Calculated properties

Measurements on Mg3P2 (Ia-3) find a density of 2.055 g/cm³.
Task: estimate the r2SCAN+rVV10 result for cubic magnesium phosphide in Ia-3.
Answer: ρ 2.08 g/cm^3 and cohesive energy 3.32 eV atom⁻¹

Task: estimate the DFT-r2SCAN result for the (100) tetragonal Ba5Ni2Bi surface in I4/mcm.
Answer: electron work function 2.2 eV

Q: What does HSEsol give for Rb2BaCa2ThO6 in C2/m?
A: The formation energy is -2.8 eV atom⁻¹.

Task: estimate the r2SCAN+rVV10 result for monoclinic CuSc2InS4 in P2/m.
Answer: net spin moment 0.0 μB per atom

As measured, MoO3 (Pnma) has a formation enthalpy of -745.3 kJ/mol (298 K, Kubaschewski thermochemical tables).
Q: What does r2SCAN+U give for cubic molybdenum(VI) oxide in P213?
A: The formation energy is -1.9 eV atom⁻¹.

Task: estimate the DFT-r2SCAN result for the (112) tetragonal Na7Li surface in P4/mmm.
Answer: γ_surf 0.2 J/m^2

Q: What does DFT-r2SCAN give for tetragonal NaCa3GeSe3 in P-42m?
A: The bulk elastic modulus is 40 GPa.

Q: What does DFT-r2SCAN give for triclinic Gd16Ga8O35 in P1 (remark: the magnetic order is undecided)?
A: The net spin moment is 0.0 μB per atom.

Q: What does DFT-r2SCAN give for the (11-20) hexagonal Mg3Se2S surface in P63/mmc?
A: The γ_surf is 0.7 J/m^2.

Task: estimate the r2SCAN+rVV10 result for the (102) monoclinic Na5Mg10In4GaTe20 surface in P21.
Answer: ionisation energy 5.5 eV

Task: estimate the DFT-HSE06 result for tetragonal Be2GeSiAs4 in I-4.
Answer: formation energy -0.3 eV atom⁻¹

Q: What does r2SCAN+rVV10 give for tetragonal Ag2GaAlTe4 in I-4?
A: The calculated energy gap is 1.2 eV.